DFT results

BaCa<sub>2</sub>CdBr<sub>8</sub> in P2/m by r2SCAN+rVV10 -> energy above hull 69 meV/atom, cohesive energy 3.63 eV/atom, density 3.99 g/cm³
Ti2Ta2C3 in C2/m by DFT-r2SCAN -> bulk modulus 235 GPa
ScRhZn in P-62m by DFT-r2SCAN -> mean interband ε2 from 800 to 2500 nm 45
Rb<sub>3</sub>NiO<sub>3</sub> in C2/m by r2SCAN+U -> energy above hull 0.0 meV/atom, density 4.37 g/cm³
Pt<sub>2</sub>Te<sub>4</sub>Cl in R-3m by r2SCAN+rVV10 -> interband ε2 (3 eV) 14, interband ε2 (5 eV) 6.5
NbPd<sub>12</sub>Cu<sub>3</sub> in P4/mmm by DFT-r2SCAN -> interband ε2 (3 eV) 16, interband ε2 (5 eV) 6.0
LiNi<sub>2</sub>P<sub>2</sub> in I4/mmm by DFT-r2SCAN -> bulk modulus 132 GPa
KNaBi2Ti4O12 in Amm2 by DFT-r2SCAN -> hole mass (along b) 1.1 m_e, hole mass (along a) 1.1 m_e
Cu(O<sub>2</sub>)F in Pmn2<sub>1</sub> by r2SCAN shifted to the HSE06 gap -> theoretical onset above band gap 0.70 eV, onset of direct absorption at 10 per μm 1.55 eV, direct absorption at 589 nm 48 per μm, efficiency of an ideal solar cell 0.5 μm thick by direct absorption 11.2 %
K<sub>2</sub>In<sub>2</sub>SnO<sub>6</sub> in C2/m by r2SCAN shifted to the HSE06 gap -> refractive index at long wavelengths 1.79, electronic permittivity 3.22, refractive index at 589 nm 1.83, birefringence at long wavelengths 0.084, birefringence at 589 nm 0.091, Abbe number 34
FrCo3O6 in C2/m by DFT-HSE06 -> theoretical band gap 2.65 eV
Ti<sub>8</sub>RhCu<sub>3</sub> in P4/mmm by DFT-r2SCAN -> reflectance (450 nm) 56 %, reflectance (550 nm) 62 %, reflectance (633 nm) 61 %, reflectance (650 nm) 61 %
Hf<sub>2</sub>ZrSi<sub>2</sub> in P4/mbm by DFT-r2SCAN -> reflectance (450 nm) 44 %, reflectance (550 nm) 48 %, reflectance (633 nm) 51 %, reflectance (650 nm) 51 %
BiAmO<sub>2</sub>Cl<sub>2</sub> in P4mm by DFT-HSE06 -> theoretical band gap 2.49 eV
Rb<sub>2</sub>PaU<sub>2</sub>Se<sub>6</sub> in C2/m by r2SCAN+rVV10 -> mean electron mass 0.85 m_e
CaLaCu4Si2 in P-6m2 by DFT-r2SCAN -> electrons per atom (filled shells, Si 3p) 3.6, band centre from the Fermi level (filled shells, Si 3p) -3.26 eV
Sc4Ni2CuZn in R-3m by DFT-r2SCAN (remark: metallic, and in good metals electrons carry most of the heat) -> bulk over shear modulus 2.42, longitudinal sound speed 5.46 km/s, transverse sound speed 2.82 km/s, mean sound speed 3.15 km/s, Debye temperature 368 K, minimum lattice thermal conductivity 0.95 W/(m K)
ordered Sr<sub>0.5</sub>Ca<sub>1.5</sub>LaSbO<sub>6</sub> in P1 by DFT-HSE06 -> theoretical least direct gap 5.95 eV, theoretical band gap with spin-orbit coupling 5.72 eV, theoretical least direct gap with spin-orbit coupling 5.95 eV
RbEu(SO<sub>4</sub>)<sub>2</sub> in C2/c by DFT-r2SCAN -> elastic constant (C11) 40.5 GPa, elastic constant (C12) 21.6 GPa, elastic constant (C13) 19.0 GPa, elastic constant (C22) 86.6 GPa, elastic constant (C23) 21.8 GPa, elastic constant (C33) 67.9 GPa
CdC<sub>7</sub>H<sub>2</sub>O<sub>6</sub>·3H<sub>2</sub>O in P1 by DFT-r2SCAN -> volume 9.6 Å³/atom; vs measured: volume 9.51 Å³/atom (120 K, diffraction)
Mg12In6Ga in R-3 by DFT-r2SCAN -> quadrupole coupling size (Ga) 21.0 MHz, highest NQR line (Ga) 10.5 MHz
LaNiC2 in Cc by DFT-r2SCAN -> mean Bader basin volume (La) 19.7 Å³, mean Bader basin volume (Ni) 13.1 Å³, mean Bader basin volume (C) 11.1 Å³
Ra<sub>2</sub>CmRuO<sub>6</sub> in Fm-3m by DFT-HSE06 -> theoretical least direct gap 1.79 eV
AgGaAl<sub>2</sub> in P4/mmm by DFT-r2SCAN -> absorption of a small sphere in water (400 to 700 nm) 4.3 μm²/μm³, absorption of a small sphere in water (700 to 1350 nm) 1.3 μm²/μm³
V<sub>3</sub>CoNi<sub>2</sub> in P4/mmm by DFT-r2SCAN -> mean Bader basin volume (V) 10.1 Å³, mean Bader basin volume (Co) 12.8 Å³, mean Bader basin volume (Ni) 13.3 Å³
Sr<sub>2</sub>Pd<sub>4</sub>AlSn<sub>3</sub> in P-4m2 by DFT-r2SCAN -> mean Bader charge (Sr) 1.42 e, mean Bader charge (Pd) -1.12 e, mean Bader charge (Al) 1.21 e, mean Bader charge (Sn) 0.15 e
CeAg2In in Fm-3m by DFT-r2SCAN -> reflectance (450 nm) 40 %, reflectance (550 nm) 43 %, reflectance (633 nm) 56 %, reflectance (650 nm) 59 %
Sc<sub>11</sub>Ni<sub>4</sub>Zn<sub>9</sub> in Cmmm by DFT-r2SCAN -> mean Bader charge (Sc) 1.44 e, mean Bader charge (Ni) -1.44 e, mean Bader charge (Zn) -1.13 e
Ca2Pd4Ga5 in Fmmm by DFT-r2SCAN -> states at the Fermi level per eV per atom of its element (Ca 3d) 0.37, states at the Fermi level per eV per atom of its element (Pd 4d) 0.21, states at the Fermi level per eV per atom of its element (Ga 4s) 0.043, states at the Fermi level per eV per atom of its element (Ga 4p) 0.48
Rb2PaI2Cl4 in I4/mmm by r2SCAN+rVV10 -> band centre from the valence band top (filled shells, I 5p) -2.93 eV, electrons per atom (filled shells, Cl 3p) 5.4, band centre from the valence band top (filled shells, Cl 3p) -4.16 eV
CaAg<sub>2</sub>F<sub>8</sub> in I422 by DFT-r2SCAN -> hole mass (in the ab plane) 2.7 m_e, hole mass (along c) 8.2 m_e
orthorhombic cadmium cobalt tin oxide (CdCoSnO₄) in Imma by r2SCAN+U -> Neel temperature 6.0 K, mean field temperature 12 K, Curie Weiss temperature -28 K, magnon bandwidth 3.4 meV, fastest magnon speed 2.0 km/s